Compound & Space group & Functional & Result & measured \\
\hline
pseudobrookite-type magnesium dititanate & - & r2SCAN, quasi-harmonic to first order & mean linear thermal expansion coefficient at room temperature from r2SCAN 7.2 ppm/K; mean αL (r²SCAN, 300–1000 K) 8.8 ppm/K; r2SCAN Grüneisen parameter γ at room temperature 1.38; thermal pressure coefficient αK_T at room temperature calculated with r²SCAN 3.69 MPa/K; r2SCAN a-axis CTE at room temperature 3.2 ppm/K; r2SCAN b-axis CTE at room temperature 7.4 ppm/K & linear thermal expansion coefficient = 10 10⁻⁶/K (polycrystal, 99.9% dense, 323 to 1273 K, thermomechanical analysis), linear thermal expansion coefficient = 8.22 10⁻⁶/K (298 to 773 K) \\
AgBe2GaTe4 & I-4 & HSE06+D3 & cell volume per atom 24.8 Å3/atom & - \\
Al2C2Sr & P63/mmc & DFT-r2SCAN & density 3.91 g cm⁻³; E_coh 5.06 eV atom⁻¹ & - \\
magnesium zirconium trioxide & R3c & DFT-HSE06 & formation energy per atom -3.24 eV atom⁻¹ & - \\
Co4Si4Zr3 & Immm & DFT-r2SCAN & shear modulus of elasticity 95 GPa; Young's modulus (Y) 240 GPa & - \\
N3RbZr2 & I4/mmm & r2SCANh & cell volume per atom 16.0 Å3/atom & - \\
LiCa3SbO6 & R-3c & DFT-HSE06 & calculated band gap Eg 5.48 eV & - \\
ScGeH3CO3 & R-3 & r2SCAN+D4 & density 2.56 g cm⁻³; energy above the convex hull of competing phases 67 meV/atom & - \\
Ca3HfP2Se2 & Cmmm & r2SCAN+rVV10 & calculated band gap Eg 0.22 eV & - \\
(210) ordered RhGa0.5Al0.5 surface & Fm-3m & DFT-r2SCAN & work function 4.52 eV & - \\
Mg2O8W3 & P63mc & DD-r2SCANH with spin-orbit coupling & bandgap difference (lowest direct − fundamental, DD-r2SCANH) 0.07 eV & - \\
NaNi2SnTe2 & P63/mmc & DFT-r2SCAN & cell volume per atom 22.4 Å3/atom & - \\